Computed values

- Tl2CuNiCl6 [#65]: r2SCAN volume 22.9 Å³ per atom
- PbIr2S4 [#227], spin-paired calculation: r2SCAN density 8.06 g/cm³, cohesive energy 4.55 eV/atom
- SrGd2TlN [#123]: r2SCAN bulk modulus 70 GPa
- Mn2FeGe [#139]: r2SCAN net moment 0.00 μB per atom
- GdCrF6 [Fm-3m]: r2SCAN+U net moment 0.50 μB per atom
- BaCr2O3I [P21/m]: r2SCAN+rVV10 bulk modulus 44 GPa
- LiZrP [#62]: r2SCAN energy of formation -1.07 eV per atom
- CsInTe3 [P21/c]: r2SCAN+rVV10 volume 41.8 Å³ per atom
- LiTaNi2Sb2 [I-42d]: LAK calculated excess of the least direct gap over the band gap in LAK 0.14 eV
- SrPbBr4 [#2]: r2SCAN+rVV10 energy of formation -1.73 eV per atom
- Rb2NiMnBr6 [#127]: r2SCAN+U+rVV10 energy above competing phases 36 meV/atom
- NaScS2 [#166]: HSE06, on the structure from r2SCAN+rVV10, of the electrons alone, at long wavelengths refractive index in HSE06 2.270, birefringence in HSE06 0.334
- NaHF2 (sodium hydrogen difluoride) [#122]: PBE energy of formation -2.19 eV per atom [expt.: NaHF2 (R-3m): formation enthalpy -920.27 kJ/mol (298 K)]
- MnFe3VO8 [#8]: r2SCAN net moment 0.00 μB per atom
- AcTeI [#129]: r2SCAN+rVV10 net moment 0.00 μB per atom
- BiW3O9 [#191]: r2SCAN net moment 0.08 μB per atom
- KNaPdAs2 [#63]: HSE06 calculated least direct gap 1.49 eV
- Tl4CuHgO4 [C2/c]: r2SCAN+rVV10 energy of formation -0.60 eV per atom
- Na2C3O7 [P21]: r2SCAN density 1.92 g/cm³, energy above competing phases 37 meV/atom, cohesive energy 5.33 eV/atom
- SrFe2O4 [Ama2]: r2SCAN energy of formation -2.14 eV per atom
- Ba2Al6S11 [#1]: HSEsol energy of formation -1.52 eV per atom
- Cs2FeSiO4 [#7]: r2SCAN+U energy of formation -2.28 eV per atom
- Nb3Ni4Sb4 [#215]: r2SCAN mismatch between the filled Ni d states and copper's 0.12 eV
- Cs2MoO2S2 [#15]: r2SCAN+rVV10 volume 27.5 Å³ per atom
- Gd2SiO4Te [#57]: r2SCAN largest atomic moment 6.91 μB, magnetisation 0.00 T, lead of parallel spins over the best other order -2 meV per magnetic atom
- EuNb2VN4 [#164]: r2SCAN largest atomic moment 6.45 μB, magnetisation 1.05 T, size of the spin polarisation at Fermi level 91 %, lead of parallel spins over the best other order 25 meV per magnetic atom
- La2AsH3 [#164]: r2SCAN net moment 0.00 μB per atom
- PdCl2 (palladium chloride) [#148]: r2SCAN+rVV10 density 3.82 g/cm³, energy above competing phases 48 meV/atom, cohesive energy 3.00 eV/atom [expt.: PdCl2 (orthorhombic, Pnnm): density 4 g/cm³ (291 K); PdCl2 (phase not stated): cohesive energy 2.83 eV per atom (heats of formation)]
- TlReOCl5 [#9]: r2SCAN+rVV10 density 5.05 g/cm³, cohesive energy 3.59 eV/atom
- CsClO3 (cesium chlorate) [#160]: r2SCAN0 volume 19.4 Å³ per atom [expt.: volume 19.67 Å³/atom (298 K, diffraction)]
- KTl2AuO2 [Pnnm]: rev-vdW-DF2 exfoliation energy 18.1 meV/Å², depth of a free layer's highest filled level below the vacuum's 4.55 eV, net moment of a free layer 0 μB per nm², calculated excess of a free layer's least direct gap over its band gap 0.00 eV, calculated excess of a free layer's band gap over the crystal's 0.79 eV
- LiLuSi2O6 [#15]: PBEsol, harmonic lowest optical phonon at Γ (negative if imaginary) by PBEsol 67 cm⁻¹, highest phonon at Γ without the LO shift by PBEsol 1029 cm⁻¹, lowest phonon among the waves that double the cell (negative if imaginary) by PBEsol 35 cm⁻¹, most imaginary phonon (negative, or 0 if there is none) by PBEsol 0 cm⁻¹, top of the phonon spectrum by PBEsol 1118 cm⁻¹, mean phonon frequency by PBEsol 456 cm⁻¹